DFT results

Within r²SCAN, vanadium niobium nitride (V₂NbN₃) (space group P6̄) is found to have a calculated density of 6.497 g cm⁻³, an average nearest-neighbor distance of 1.958 angstrom, a length of lattice vector a of 5.008 angstrom, a unit cell dimension c of 2.786 angstrom and a V-site bond distance averaged over the first neighbor shell of 2.006 angstrom.

barium calcium tin oxide (BaCaSn₂O₆) (space group P4/mmm) was studied in r²SCAN, where its calculated density equals 6.252 g cm⁻³, its average nearest-neighbor distance equals 2.194 angstrom, its length of lattice vector a equals 4.080 angstrom, its unit cell dimension c equals 8.152 angstrom and its ⟨d⟩ from the Sn site to its 6 NNs equals 2.040 angstrom.

Within GGA-PBEsol, yttrium platinum antimonide (YPtSb) (space group F4̄3m) (biaxial ε∥ = +2%, (001) plane) is found to have a calculated density of 9.453 g cm⁻³, an average nearest-neighbor distance of 2.851 angstrom, a shortest Sb nearest-neighbour distance of 2.851 angstrom, a first-shell Sb bond distance (max.) of 2.851 angstrom and an out-of-plane strain normal to (001) of -1.585 %.

TiHfGe₂O₈ (space group I4̄m2) was studied in GGA-PBE, where its calculated density equals 6.016 g cm⁻³, its average nearest-neighbor distance equals 1.825 angstrom, its length of lattice vector a equals 6.616 angstrom, its unit cell dimension c equals 6.300 angstrom and its ⟨d⟩ from the Ti site to its 8 NNs equals 2.150 angstrom.

Within LDA, HInO₂ (space group Pa3̄) (relaxed from P213) is found to have a calculated density of 6.680 g cm⁻³, an average nearest-neighbor distance of 1.450 angstrom, a length of lattice vector a of 5.278 angstrom and a minimum nearest-neighbour distance for In of 2.178 angstrom. Experiment gives it a = 5.315 Å (powder, X-ray diffraction). Experiment gives HInO2 (Pmn21) a density of 6.25 g/cm³ (X-ray density).

Within GGA-PBE, sodium neodymium bismuth iodide (NaNdBiI) (space group P4/mmm) (remark: doubtful: the run may have ended in a false, metastable or unconverged electronic or spin state) is found to have a calculated density of 5.927 g cm⁻³, an average nearest-neighbor distance of 3.257 angstrom, a length of lattice vector a of 4.607 angstrom, a unit cell dimension c of 6.642 angstrom and a ⟨d⟩ from the Nd site to its 6 NNs of 3.279 angstrom.

Within GGA-PBE, Pt is found to have a calculated density of 20.73 g cm⁻³, an average nearest-neighbor distance of 2.806 angstrom, a length of lattice vector a of 3.968 angstrom and a ⟨d⟩ from the Pt site to its 12 NNs of 2.806 angstrom. When Pt (Fm-3m) is measured, the density is 21450 kg/m³ (cubic, 293 K) and a = 3.92 Å (cubic).

Within GGA-PBE, In₃AsSb₂ (space group Cc) (P1 ordered phase, 56% dissimilar pairs) is found to have a calculated density of 5.380 g cm⁻³, an average nearest-neighbor distance of 2.750 angstrom, a length of lattice vector a of 7.939 angstrom, a unit-cell edge length b of 13.77 angstrom, a unit cell dimension c of 7.936 angstrom and an angle β between the conventional lattice vectors a and c of 109.4 deg.

Within GGA-PBEsol, InAlAsSb (space group Pmm2) is found to have a calculated density of 4.930 g cm⁻³, an average nearest-neighbor distance of 2.584 angstrom, a length of lattice vector a of 4.298 angstrom, a unit-cell edge length b of 4.341 angstrom, a unit cell dimension c of 6.110 angstrom and a ⟨d⟩ from the In site to its 4 NNs of 2.714 angstrom.

TiHfSrPbO₆ (space group F4̄3m) was studied in GGA-PBEsol, where its calculated density equals 7.929 g cm⁻³, its average nearest-neighbor distance equals 2.140 angstrom, its length of lattice vector a equals 8.026 angstrom and its ⟨d⟩ from the Ti site to its 6 NNs equals 1.952 angstrom.

platinum cobalt silicide (PtCoSi₄) (space group R3̄m) was studied in GGA-PBEsol, where its calculated density equals 7.187 g cm⁻³, its average nearest-neighbor distance equals 2.319 angstrom, its length of lattice vector a equals 3.870 angstrom, its unit cell dimension c equals 19.58 angstrom and its ⟨d⟩ from the Pt site to its 8 NNs equals 2.476 angstrom.

Zr₃Si₃Sb₈ (space group P6̄) was studied in GGA-PBEsol, where its calculated density equals 6.761 g cm⁻³, its average nearest-neighbor distance equals 2.827 angstrom, its length of lattice vector a equals 11.22 angstrom, its unit cell dimension c equals 3.003 angstrom and its Sb-site bond distance averaged over the first neighbor shell equals 2.902 angstrom.

cuprite (Cu₂O) (biaxial ε∥ = +1.5%, (001) plane) was studied in GGA-PBE, where its calculated density equals 5.921 g cm⁻³, its average nearest-neighbor distance equals 1.868 angstrom, its shortest Cu nearest-neighbour distance equals 1.868 angstrom, its first-shell Cu bond distance (max.) equals 1.868 angstrom and its out-of-plane strain normal to (001) equals -2.599 %. Measurements on unstrained Cu2O (cuprite, Pn-3m) find a density of 6.104 g/cm³ (299 K).

Within GGA-PBEsol, FeSi-type RuSi (space group P2₁3) (biaxial ε∥ = +1.2%, (001) plane) is found to have a calculated density of 8.214 g cm⁻³, an average nearest-neighbor distance of 2.386 angstrom, a shortest Ru nearest-neighbour distance of 2.386 angstrom, a first-shell Ru bond distance (max.) of 2.893 angstrom and an out-of-plane strain normal to (001) of -1.202 %. Measurements on unstrained RuSi (FeSi type, P213) find a density of 8.25 g/cm³.

ScBN₂ (space group P6̄2m) was studied in rev-vdW-DF2, where its calculated density equals 3.254 g cm⁻³, its average nearest-neighbor distance equals 1.633 angstrom, its length of lattice vector a equals 5.257 angstrom, its unit cell dimension c equals 5.360 angstrom and its ⟨d⟩ from the Sc site to its 3 NNs equals 2.045 angstrom.

Within r²SCAN, AlInNAs (space group P3m1) is found to have a calculated density of 5.091 g cm⁻³, an average nearest-neighbor distance of 2.207 angstrom, a length of lattice vector a of 3.726 angstrom, a unit cell dimension c of 18.77 angstrom and a ⟨d⟩ from the N site to its 4 NNs of 2.186 angstrom.

Within GGA-PBE, the Zn-Pb compound ZnPb₂ (space group I4/mcm) is found to have a calculated density of 10.04 g cm⁻³, an average nearest-neighbor distance of 3.035 angstrom, a length of lattice vector a of 7.534 angstrom, a unit cell dimension c of 5.593 angstrom and a ⟨d⟩ from the Pb site to its 15 NNs of 3.574 angstrom.

the Ru-Rh-Ni compound RuRhNi (space group P3m1) was studied in GGA-PBE, where its calculated density equals 11.12 g cm⁻³, its average nearest-neighbor distance equals 2.594 angstrom, its length of lattice vector a equals 2.664 angstrom, its unit cell dimension c equals 6.383 angstrom and its ⟨d⟩ from the Rh site to its 12 NNs equals 2.658 angstrom.

Within GGA-PBEsol, GeYSbS₄ (space group I4̄m2) is found to have a calculated density of 4.335 g cm⁻³, an average nearest-neighbor distance of 2.682 angstrom, a length of lattice vector a of 5.423 angstrom, a unit cell dimension c of 10.72 angstrom and a ⟨d⟩ from the Y site to its 6 NNs of 2.709 angstrom.

Within GGA-PBEsol, indium oxide (In₂O) (space group Pn3̄m) (remark: doubtful) is found to have a calculated density of 6.418 g cm⁻³. When In2O (phase not stated) is measured, the density is 6.99 g/cm³.

Within GGA-PBE, potassium magnesium zirconium oxide (K₂MgZrO₄) (space group F4̄3m) is found to have a calculated density of 2.388 g cm⁻³, an average nearest-neighbor distance of 2.372 angstrom, a length of lattice vector a of 8.950 angstrom and a ⟨d⟩ from the Zr site to its 4 NNs of 1.955 angstrom.

ruthenium palladium nickel silicide (Ru₂PdNiSi₄) (space group Pm) was studied in GGA-PBE, where its calculated density equals 7.289 g cm⁻³, its average nearest-neighbor distance equals 2.395 angstrom, its length of lattice vector a equals 5.598 angstrom, its unit-cell edge length b equals 3.065 angstrom, its unit cell dimension c equals 6.366 angstrom and its angle β between the conventional lattice vectors a and c equals 90.07 deg.

Within GGA-PBE, sodium copper oxide (Na₂CuO₂) (space group Immm) is found to have a calculated density of 3.467 g cm⁻³, an average nearest-neighbor distance of 2.134 angstrom, a length of lattice vector a of 3.008 angstrom, a unit-cell edge length b of 4.544 angstrom, a unit cell dimension c of 9.921 angstrom and a ⟨d⟩ from the Cu site to its 4 NNs of 2.000 angstrom.

scandium bismuth aluminum oxide (Sc₂BiAlO₆) (space group R3) was studied in GGA-PBE, where its calculated density equals 5.724 g cm⁻³, its average nearest-neighbor distance equals 2.021 angstrom, its length of lattice vector a equals 5.394 angstrom, its unit cell dimension c equals 14.57 angstrom and its ⟨d⟩ from the Bi site to its 3 NNs equals 2.265 angstrom.